{"compound": "calcium nitride", "space_group": "C2/m", "method": "r²SCAN", "K_0 [GPa]": 75}
{"compound": "Zn₁₇Gd₂", "space_group": "R3̄m", "method": "r²SCAN", "K_0 [GPa]": 94}
{"compound": "barium superoxide", "space_group": "P2₁/c", "method": "r²SCAN", "K_0 [GPa]": 30}
{"compound": "MnFeAlS4", "space_group": "P4122", "method": "r²SCAN", "K_0 [GPa]": 81}
{"compound": "In₂PtPdTi₂", "space_group": "P6̄m2", "method": "r²SCAN", "K_0 [GPa]": 139}
{"compound": "C₆H₄N₃Cl", "space_group": "P1̄", "method": "r²SCAN+rVV10", "K_0 [GPa]": 16}
{"compound": "In₂CoY", "space_group": "Cmcm", "method": "r²SCAN", "K_0 [GPa]": 76}
{"compound": "C₆H₁₄N₄", "space_group": "C2/c", "method": "r²SCAN+rVV10", "K_0 [GPa]": 12}
{"compound": "Chevrel-phase Mo₆NdS₈", "method": "r²SCAN", "K_0 [GPa]": 92}
{"compound": "C10H8N2Se", "space_group": "P-1", "method": "r²SCAN+rVV10", "K_0 [GPa]": 12}
{"compound": "MnSr₂Te₂F₂", "space_group": "P4̄m2", "method": "r²SCAN", "K_0 [GPa]": 48}
{"compound": "SrMgAsF", "space_group": "P4/nmm", "method": "r²SCAN", "K_0 [GPa]": 53}
{"compound": "Ti₃P", "space_group": "P4₂/n", "method": "r²SCAN", "K_0 [GPa]": 150}
{"compound": "AlIrRhY₂", "space_group": "Imm2", "method": "r²SCAN", "K_0 [GPa]": 121}
{"compound": "WVAlO₆", "space_group": "P3̄1c", "method": "r²SCAN+U", "K_0 [GPa]": 205}
{"compound": "BiMg₂CaP", "space_group": "P3m1", "method": "r²SCAN+rVV10", "K_0 [GPa]": 49}
{"compound": "BaCsPS₄", "space_group": "Pnma", "method": "r²SCAN+rVV10", "K_0 [GPa]": 26}
{"compound": "SnAlHf₄C₂", "space_group": "P6̄m2", "method": "r²SCAN", "K_0 [GPa]": 147}
{"compound": "VGa₂MgO₆", "space_group": "P1", "method": "r²SCAN+U", "K_0 [GPa]": 200}
{"compound": "AgPd₃B", "space_group": "Amm2", "method": "r²SCAN", "K_0 [GPa]": 152}
{"compound": "Cs6Cr2O7", "space_group": "P21/c", "method": "r²SCAN+U", "K_0 [GPa]": 34}
{"compound": "C₆H₈CdN₁₀O₄", "space_group": "C2/c", "method": "r²SCAN+rVV10", "K_0 [GPa]": 22}
{"compound": "BaMg2InGa", "space_group": "I4mm", "method": "r²SCAN", "K_0 [GPa]": 39}
{"compound": "K₃OCl", "space_group": "Pnma", "method": "r²SCAN+rVV10", "K_0 [GPa]": 25}
{"compound": "Ag₂Mg₃La", "space_group": "P6/mmm", "method": "r²SCAN", "K_0 [GPa]": 53}
{"compound": "Sc4W2In3C3", "space_group": "C2/c", "method": "r²SCAN", "K_0 [GPa]": 126}
{"compound": "Au₂BaSiSeS₃", "space_group": "P1", "method": "r²SCAN+rVV10", "K_0 [GPa]": 37}
{"compound": "δ-gallium oxide", "method": "r²SCAN", "K_0 [GPa]": 213, "measured": "Ga2O3 (C2/m): bulk modulus 182.6 GPa (single crystal, resonant ultrasound spectroscopy)"}
{"compound": "PtRhMg₄Ge₂", "space_group": "P6̄m2", "method": "r²SCAN", "K_0 [GPa]": 99}
{"compound": "Fe₂LaSr₃O₈", "space_group": "Amm2", "method": "r²SCAN+U", "K_0 [GPa]": 135}
{"compound": "Al₃Au₃Y", "space_group": "P2₁/m", "method": "r²SCAN", "K_0 [GPa]": 108}
{"compound": "La3Zn4Al2", "space_group": "C2/m", "method": "r²SCAN", "K_0 [GPa]": 59}